First-principles data

Within r2SCAN meta-GGA, cubic perovskite SrFeO3 is found to have a lattice constant a of 3.830 Å, a density of 5.659 g/cm³ and a mean distance to the nearest neighbour of 2.074 Å. As measured, SrFeO3 (Pm-3m) has a = 3.869 Å (perovskite, cubic or pseudocubic cell) and a density of 5.488 g/cm³ (perovskite, from unit-cell volume).
Within r2SCAN meta-GGA, Sc3In3SnSe8 (R-3m, #166) (at 1 GPa) is found to have a lattice constant a of 7.838 Å, a lattice constant c of 22.18 Å, a density of 5.191 g/cm³, a mean distance to the nearest neighbour of 2.800 Å, a shortest distance from In to its first shell of neighbours of 3.138 Å and a longest distance from In to its first shell of neighbours of 3.156 Å.
Mn14CrCo (P4/mmm, #123) was studied in r2SCAN meta-GGA, where its lattice constant a equals 4.923 Å, its lattice constant c equals 6.918 Å, its density equals 8.715 g/cm³, its mean distance to the nearest neighbour equals 2.444 Å, its shortest distance from Cr to its first shell of neighbours equals 2.462 Å and its longest distance from Cr to its first shell of neighbours equals 2.472 Å.
C28H30O2S2 (P-1, #2) was studied in r2SCAN+D3(BJ), where its lattice constant a equals 4.984 Å, its lattice constant b equals 7.755 Å, its lattice constant c equals 15.22 Å, its density equals 1.340 g/cm³, its mean distance to the nearest neighbour equals 1.167 Å and its shortest distance from C to its first shell of neighbours equals 1.082 Å. Experiment gives it a = 5.118, b = 7.873, c = 15.815 Å (single crystal, 293 K, single-crystal X-ray diffraction, on the paper's own axes).